Computed values

Compound  Symmetry  Case  Method  Remark  Result  lab value
Zn₄NiAgGa₂  P4/mmm  -  r²SCAN  -  E_form 0.04 eV per atom  -
ordered Sb₀.₅P₀.₅As₂Al₂  Imm2  -  r²SCAN  -  V/N 24.3 Å^3/atom  -
TiNiAgAl  F4̄3m  -  GGA-PBEsol  -  V/N 14.1 Å^3/atom  -
K₅AuAs₂  R3̄m  -  rSCAN  -  theoretical direct band gap 1.289 eV  -
La2NiPdZn  Imm2  -  HSE  -  minimum optical phonon frequency ω_min at the Γ point (imaginary modes negative) 73.21 cm-1  -
GaB₄As₃P₂  R3m  -  mTASK  -  near-Fermi-level density of states (DOS, window half-width ≈ 0.2 eV) 0.066 states/eV per atom  -
Mn₃S₂Se  P6₃mc  -  PET-OMat-S (machine-learned potential)  -  minimum optical phonon frequency ω_min at the Γ point (imaginary modes negative) 31.18 cm-1  -
UCoGa  P6̄2m  (0001) biaxial strain, ε = +0.8%  GGA-PBEsol  -  V/N 15.9 Å^3/atom  -
half-Heusler YNiBi  -  -  r²SCAN  -  a 6.450 Å; mass density 8.825 g/cm^3; average nearest-neighbour interatomic distance 2.793 Å; minimum distance from Bi to its nearest neighbors 2.793 Å; longest Bi bond length in the first coordination shell 2.793 Å  a = 6.412 Å (polycrystal)
C₈H₁₂P₄  P1̄  -  HSE06+BSE  -  binding energy of the first direct exciton 1.565 eV  -
CrV₂CN₂  Fmmm  -  PET-OMat-S (machine-learned potential)  -  V/N 8.7 Å^3/atom  -
NbSeS  P3m1  -  rev-vdW-DF2  -  theoretical bandgap 0.00 eV  -
RuRhFe₂P₄  Pm  -  GGA-PBEsol  -  E_form -0.73 eV per atom  -
LaPdGa₂  Cmcm  -  PET-MAD-S 1.6 (machine-learned potential)  -  minimum optical phonon frequency ω_min at the Γ point (imaginary modes negative) 12.75 cm-1  -
Ca₆SO₂Br₆  P3̄1m  -  DD-RSH-CAM  -  theoretical bandgap 6.11 eV  -
rock-salt scandium mononitride  -  (001) biaxial strain, ε = +1%  MACE-MPA-0 (machine-learned potential)  without LO-TO splitting  highest Γ-point phonon frequency 300 cm-1  ScN (Fm-3m): highest zone-centre phonon = 340.7 cm⁻¹ (film, spectroscopic ellipsometry)
Ti₃Co₂Si₃  Cmcm  ε_[010] = -1.2%, uniaxial  r²SCAN  -  a 3.686 Å; unit cell dimension b 9.507 Å; unit-cell parameter c 12.20 Å; mass density 5.371 g/cm^3; average nearest-neighbour interatomic distance 2.353 Å; minimum distance from Co to its nearest neighbors 2.198 Å  -
Sc₃As₂Se  P3̄m1  -  PET-MAD-S 1.6 (machine-learned potential)  -  minimum optical phonon frequency ω_min at the Γ point (imaginary modes negative) 108.4 cm-1  -
C₅H₁₁NO₂  P2₁/c  under 2 GPa  r2SCAN+D3(BJ)  doubtful: two programs disagree under rVV10  m_e* 3.19 mₑ  -
MnAu₂Ag₆  P1̄  uniaxial strain ∥ [100]: +2%, transverse dimensions constant  v2-sregTM  -  near-Fermi-level density of states (DOS, window half-width ≈ 0.2 eV) 0.335 states/eV per atom; spin polarisation in the vicinity of the Fermi level -17.36 %; largest single-site spin moment (m_max) 4.061 μ_B  -
WRhNi₂  I4/mmm  (100) biaxial strain, ε = -1.5%  r²SCAN  -  unit-cell parameter c 7.360 Å; mass density 13.59 g/cm^3; average nearest-neighbour interatomic distance 2.571 Å; minimum distance from W to its nearest neighbors 2.568 Å; longest W bond length in the first coordination shell 2.626 Å; ε_⊥ (normal to the (100) plane) 1.841 %  -
ordered Ge₀.₅Sn₀.₅HfC  I4̄m2  -  PET-MAD-S 1.6 (machine-learned potential)  doubtful: it relaxed to a cell whose proportions differ from the given one's by over 8%  E_form 0.23 eV per atom  -
TiCr₅Ga₂  P4̄m2  ε_[100] = +3%, uniaxial  optB88-vdW  -  near-Fermi-level density of states (DOS, window half-width ≈ 0.2 eV) 0.813 states/eV per atom  -
ZrTeFI  R3m  -  r2SCAN+D3(BJ)  -  hole effective mass m_h* harmonically averaged over directions 0.838 mₑ; arithmetic mean of the Voigt and Reuss shear moduli 17.29 GPa; VRH-averaged elastic modulus E 44.56 GPa; C11 105.8 GPa; C12 50.04 GPa  -
ordered LiCNSe₀.₅S₀.₅  Pm  -  HSE  -  m_e* 1.29 mₑ  -
K2Na2CuPdS4  Cm  -  GGA-PBEsol  -  near-Fermi-level density of states (DOS, window half-width ≈ 0.2 eV) 0.255 states/eV per atom  -
SnSeS  P4/mbm  -  HSE  -  near-Fermi-level density of states (DOS, window half-width ≈ 0.4 eV) 0.043 states/eV per atom  -
Mg₃Zn₃S₄Se₂  P3m1  ε_[11̄00] = +2%, uniaxial  GGA-PBEsol  -  V/N 22.1 Å^3/atom  -
ordered PbZn₀.₅Hg₀.₅Te₂  P2/m  under 6 GPa  GAM  -  near-Fermi-level density of states (DOS, window half-width ≈ 0.2 eV) 0.257 states/eV per atom  -
UAsS  P4/nmm  -  r2SCAN+SOC  -  total magnetic moment per atom 0.79 μB/atom  saturation moment per atom = 0.39 μB (4.2 K, spontaneous moment from easy-axis magnetisation)
indium monobismuthide (InBi)  P6̄m2  ε_[0001] = -1%, uniaxial  r2SCAN+D3(BJ)  -  avg. Fermi velocity v_F 10.26 10⁵ m/s  -
thortveitite-type scandium digermanate  -  under 9 GPa  GGA-PBEsol  -  optical absorption threshold at 10 per micron 5.069 eV; reflectance at 589 nm 11.63 %; 589 nm refractive index 2.035; absorption index k at 589 nm 0.000; 193 nm refractive index 2.607; absorption index k at 193 nm 0.931  Sc2Ge2O7 (C2/m) at ambient pressure: refractive index = 1.847